Calculated properties

HfIr2Ga (I4/mmm) (-1.6% biaxial strain in the (001) plane) was studied in LDA, where its volume per atom equals 14.8 Å³ per atom. Within PET-OMAD-S+D3(BJ) (machine-learned potential), NaMgBi (F-43m, #216) is found to have a volume per atom of 27.7 Å³ per atom. MgSc2Zr (P4mm) was studied in PBEsol, where its volume per atom equals 22.8 Å³ per atom. RaTiO3 (Pm-3m) was studied in PET-MAD-S 1.6 (machine-learned potential), where its volume per atom equals 13.3 Å³ per atom. Sc2TiZn (P4/mmm, #123) was studied in r2SCAN, where its volume per atom equals 19.6 Å³ per atom. BaZnO2 (P3121, #152) was studied in PBEsol0, where its volume per atom equals 16.3 Å³ per atom. In experiments on it, the volume is 17.00 Å³/atom (diffraction). BaSi2 (P63/mmc, #194) was studied in LDA, where its volume per atom equals 24.0 Å³ per atom. In experiments on BaSi2 (P-3m1), the volume is 25.20 Å³/atom (diffraction). delafossite AgAlO2 (R-3m) (-1.5% uniaxial strain along [1-100]) was studied in PBEsol, where its volume per atom equals 10.9 Å³ per atom. In the lab, unstrained AgAlO2 (P63/mmc) shows a volume of 11.09 Å³/atom (diffraction). Within HSE06, BaGa2Se4 (Cccm, #66) is found to have a volume per atom of 29.6 Å³ per atom. ordered Ge0.625Sn0.375 (R3m, #160) was studied in HISS, where its volume per atom equals 26.8 Å³ per atom. Within MS0, AgPN2 (I-42d) is found to have a volume per atom of 11.0 Å³ per atom. Within r2SCAN, LaCo2B2 (I4/mmm, #139) is found to have a volume per atom of 13.2 Å³ per atom. Ga2N (R-3m, #166) was studied in HSE06, where its volume per atom equals 12.5 Å³ per atom. PdNiGe (P4/nmm, #129) (uniaxially strained by +1% along [001]) was studied in SevenNet-l3i5 (machine-learned potential), where its volume per atom equals 13.9 Å³ per atom. Cl (I4/m, #87) was studied in r2SCAN+rVV10, where its volume per atom equals 29.4 Å³ per atom. Experiment gives Cl (Cmce) a volume of 28.86 Å³/atom (113 K, diffraction). MgCuAl4 (C2/m, #12) was studied in r2SCAN, where its volume per atom equals 16.0 Å³ per atom. Mn3InC (Pm-3m) was studied in r2SCAN, where its volume per atom equals 13.5 Å³ per atom. Within PET-OMAD-S (machine-learned potential), Ga2SbBi (I-42d, #122) is found to have a volume per atom of 30.0 Å³ per atom. Within r2SCAN+D3(BJ)-ATM, Cu2ZnGeTe4 (I-4, #82) is found to have a volume per atom of 26.8 Å³ per atom. Within HSE12, Bi3SbIn4O12 (Pm, #6) is found to have a volume per atom of 13.5 Å³ per atom. Within Stillinger-Weber (force field), CdZn2Te3 (P3m1, #156) is found to have a volume per atom of 30.1 Å³ per atom. Sb3AsN4O4 (P1, #1) was studied in PBEsol, where its volume per atom equals 18.7 Å³ per atom. Within PBEsol, ordered Ga0.625Al0.375Sb (R3m, #160) is found to have a volume per atom of 28.8 Å³ per atom. TaNbGe (Fmmm, #69) was studied in LDA, where its volume per atom equals 16.2 Å³ per atom.